Computed values

Crystal, Space group, System, experiment, Theory, Remark, Result
orthorhombic Zr2TiSnN4Cl4, Fmm2, -, -, DFT (PBE), -, calculated widest gap near the Fermi level 1.314 eV; calculated gap between filled and empty levels 1.314 eV
MoSTe, -, "Bi substituting for Te in a sheet, 1 in 12", -, DFT-LDA, -, calculated widest gap near the Fermi level 0.974 eV; calculated gap between filled and empty levels 0.000 eV
Ge3SiO8, C2, -, -, HSE06@PBE, -, calculated widest gap near the Fermi level 5.767 eV; calculated gap between filled and empty levels 5.767 eV
cobalt chloride (CoCl2), -, "substitutional lithium impurity at the cobalt site in a sheet, 14.3% Li substitution", -, HSE03, doubtful, calculated widest gap near the Fermi level 3.183 eV
tetragonal barium zirconium tin oxide (Ba2ZrSnO6), P4/mmm, -, "BaZr0.5Sn0.5O3 (alloy, Pm-3m): band gap 4.2 eV (UV-vis diffuse reflectance at room temperature)", HSE06@PBE, -, calculated widest gap near the Fermi level 4.696 eV; calculated gap between filled and empty levels 4.696 eV
monoclinic Li4Cd2SiGeO8, Pm, "neutral missing oxygen atom (site 4 of 6), 32-atom supercell", -, HSEsol, -, calculated widest gap near the Fermi level 3.621 eV; calculated gap between filled and empty levels 3.621 eV
WTe2, -, sheet, -, HSE06 hybrid DFT, -, calculated widest gap near the Fermi level 1.739 eV; calculated gap between filled and empty levels 1.739 eV
hexagonal sodium platinum selenide (NaPt2Se3), P63mc, -, -, vdW-DF, -, calculated widest gap near the Fermi level 1.058 eV; calculated gap between filled and empty levels 1.058 eV